Computed values

Q: What does r2SCAN+rVV10 give for Th3RuTe2 (thorium ruthenium telluride) [C2/m]?
A: The magnetic moment is 0.00 μB per atom.

Q: What does r2SCAN+rVV10 give for Co8Pt [Cmcm]?
A: The largest atomic moment is 1.97 μB, the magnetisation is 1.72 T, the size of the spin polarisation at Fermi level is 66 % and the lead of parallel spins over the best other order is 89 meV per magnetic atom.

Task: estimate the r2SCAN result for intermetallic Pd5Ag2Bi [I4/mmm].
Answer: bulk modulus 141 GPa

Q: What does r2SCAN give for Tm2SnTe [I41/amd]?
A: The energy of the cheapest swap of two unlike atoms is 0.29 eV.

Task: estimate the HSE06 result for LiGe2N3 [Imm2].
Answer: computed least direct gap 3.40 eV, computed band gap with spin-orbit coupling 3.22 eV, density 4.91 g/cm³ and energy above competing phases 34 meV/atom
Experiment gives LiGe2N3 (Cmc21) a band gap of 4.16 eV and a band gap of 3.9 eV (powder, diffuse reflectance).

Task: estimate the r2SCAN+rVV10 result for C4O2S4 [P2_1/c].
Answer: depth of the self-trapped hole's level 0.27 eV and hole self-trapping energy 0.085 eV

Q: What does PBEsol give for AgGa7Al8Sb16 (silver gallium aluminum antimonide) [P1]?
A: The formation energy is -0.07 eV per atom.

Task: estimate the r2SCAN result for ScAgGe (scandium silver germanide) [P-62m].
Answer: bulk modulus 103 GPa